* Au1 In1 Ni1 (space group Imma): PET-OMat-S (machine-learned potential) volume per atom 19 Å³/atom
* Be2 Hg1 Te3 (space group Imm2): PBEsol volume per atom 26 Å³/atom
* Mg2 N1 Y6 (space group Fm-3m), -2.4% biaxial strain in the (001) plane: r2SCAN+SOC volume per atom 26 Å³/atom
* C4H8N2O2Se (space group P-1), at 1.5 GPa: rVV10 volume per atom 9 Å³/atom
* GeBr4 (space group I-42m), at 6 GPa: rVV10 volume per atom 26 Å³/atom [expt.: GeBr4 (P21/c) at ambient pressure: volume 34.68 Å³/atom (93 K, diffraction)]
* In3Al2P3As2 (space group R3m): GFN1-xTB (tight binding) volume per atom 24 Å³/atom
* Cu3AgGa2Al2Te8 (space group C2), +0.8% biaxial strain in the (001) plane: HSE06 volume per atom 29 Å³/atom
* RuNiPd4 (space group Amm2): vdW-DF2 volume per atom 16 Å³/atom
* Al2 Ca1 S4 (space group I4/m): r²SCAN volume per atom 24 Å³/atom
* O3 Pb1 Zr1 (space group Amm2): AM05 volume per atom 14 Å³/atom [expt.: volume 14.36 Å³/atom (diffraction)]
* Al1 Ru1 Ti1 (space group Pmma): PBEsol volume per atom 15 Å³/atom
* Ru1 Ti3 Zn2 (space group P4/mmm), +3% uniaxial strain along [001]: r²SCAN volume per atom 15 Å³/atom